DFT (r2SCAN) run on CsSbO2 [C2/c] finished: bulk modulus = 25 GPa
r2SCAN+D4 run on BiZnCsF6 [P312], -1.5% biaxial strain parallel to (10-10) finished: lowest optical phonon at the zone centre (negative if imaginary) = -62.88 cm⁻¹, mean electronic relative permittivity = 2.239, long-wavelength refractive index (mean over directions) = 1.496
DFT (LDA) run on AsSe4SF [P1] finished: hole mass (harmonic mean over directions) = 0.657 m_e
mBEEF run on SnAg5 [C2] finished: density of states within about 0.2 eV of the Fermi level = 0.278 states/eV per atom
hybrid DFT (HSE06) run on CuMoTi [P4/nmm] finished: density of states within about 0.2 eV of the Fermi level = 0.375 states/eV per atom
hybrid DFT (HSE06) run on ZnK2Cs2P2 [R-3m] finished: calculated band gap = 1.50 eV
DFT-PBEsol run on MgPb4S5 [R3m] (remark: doubtful) finished: mean electronic relative permittivity = 7.273, long-wavelength refractive index (mean over directions) = 2.697
hybrid DFT (HSE06) run on Hg5Pb3S6Se2 [P3m1] (remark: doubtful: it includes the strain energy of another functional's geometry) finished: formation energy = -0.27 eV per atom
DFT-PBEsol run on rock-salt CaTe [Fm-3m] finished: calculated band gap = 1.35 eV; vs experiment: optical gap = 4.1 eV
PBEsol+D3(BJ) run on Na2CdBr4 [Cmmm] finished: static dielectric constant = 6.2
PET-OMat-S (machine-learned potential) run on In2Ga2N3As [Pmm2] finished: elastic Debye temperature = 362.7 K
r2SCAN+D3(BJ) run on 3R-WS2 [R3m], ε_[1-100] = +2.4%, uniaxial finished: lattice constant a = 3.224 Å, lattice constant c = 18.47 Å, density = 7.541 g/cm³, mean distance to the nearest neighbour = 2.405 Å, shortest distance from W to its first shell of neighbours = 2.405 Å, longest distance from W to its first shell of neighbours = 2.426 Å; vs experiment: unstrained WS2 (3R, R3m): a = 3.16, c = 18.45 Å, density = 7.73 g/cm³